DFT results

When Sc8ZrN6 (space group #148) is calculated with PBEsol, the density of states within about 0.4 eV of the Fermi level is 0.359 states/eV per atom, the shear modulus (Hill average) is 78.98 GPa, the Young's modulus (Hill average) is 197.8 GPa, the elastic constant C11 is 314.2 GPa, the elastic constant C12 is 77.17 GPa and the elastic constant C13 is 50.19 GPa. When LiZrCuAu3 (space group #160) is calculated with PBEsol, the density of states within about 0.4 eV of the Fermi level is 0.592 states/eV per atom. We ran HISS on Hf substituting for Ta in TiTaW (space group P3m1) (1 in 9) and found that its density of states within about 0.4 eV of the Fermi level is 0.707 states/eV per atom. When lanthanum vanadite (space group #167) is calculated with PBEsol (remark: not the ground state), the density of states within about 0.4 eV of the Fermi level is 0.496 states/eV per atom, the spin polarisation near the Fermi level is 81.83 % and the largest spin moment on one atom is 1.375 μB. Measurements on LaVO3 (distorted perovskite, Pnma) find an ordered moment of 1.3 μB (for V, neutron scattering). We ran r2SCAN+D3(BJ)+SOC on Sc10Sb3As3 (space group P-62m) and found that its density of states within about 0.4 eV of the Fermi level is 0.745 states/eV per atom. We ran r2SCAN on CaAg6Al6 (space group #12) and found that its density of states within about 0.4 eV of the Fermi level is 0.269 states/eV per atom. When La6NiSn2 (space group #225) is calculated with rev-vdW-DF2, the density of states within about 0.4 eV of the Fermi level is 0.991 states/eV per atom. We ran optB88-vdW on Ag5PdAl9 (space group #146) and found that its density of states within about 0.4 eV of the Fermi level is 0.291 states/eV per atom. When neutral interstitial potassium (K_{i}) in Cu3AsS4 (space group #215) (32 atoms per supercell) is calculated with HSE06, the density of states within about 0.4 eV of the Fermi level is 0.226 states/eV per atom. We ran r2SCAN+D3(BJ) on a neutral selenium vacancy (V_{Se}) (site 2 of 9) in Hf4TaSSe9 (space group #1) (30 atoms per supercell) and found that its density of states within about 0.4 eV of the Fermi level is 0.312 states/eV per atom. When a neutral silver vacancy (V_{Ag}) (site 1 of 7) in AuAg14Bi (space group #38) (32 atoms per supercell) is calculated with r2SCAN+SOC, the density of states within about 0.4 eV of the Fermi level is 0.287 states/eV per atom. When neutral interstitial oxygen (O_{i}) in WMo8 (space group #139) (27 atoms per supercell) is calculated with vdW-DF-C09, the density of states within about 0.4 eV of the Fermi level is 0.668 states/eV per atom. When a substitutional cadmium impurity at the copper site (Cd_{Cu}) in Mg2IrCuO6 (space group #146) (1 in every 4 substituted) is calculated with r2SCAN, the density of states within about 0.4 eV of the Fermi level is 0.572 states/eV per atom. When Ta6W (space group #12) is calculated with r2SCAN, the density of states within about 0.4 eV of the Fermi level is 1.099 states/eV per atom. When ZrTiCoNiGe2 (space group #6) is calculated with PBEsol, the density of states within about 0.4 eV of the Fermi level is 0.725 states/eV per atom and the energy of mixing from Zr2CoNiGe2 and Ti2CoNiGe2 in the Pmc21 structure is 15.33 meV/atom. We ran HSE06 on Heusler MnCo2Si (space group #225) and found that its density of states within about 0.4 eV of the Fermi level is 0.269 states/eV per atom, its spin polarisation near the Fermi level is 30.20 % and its largest spin moment on one atom is 3.460 μB. In experiments on MnCo2Si (Fm-3m), the ordered moment is 3.6 μB (L21, for Mn).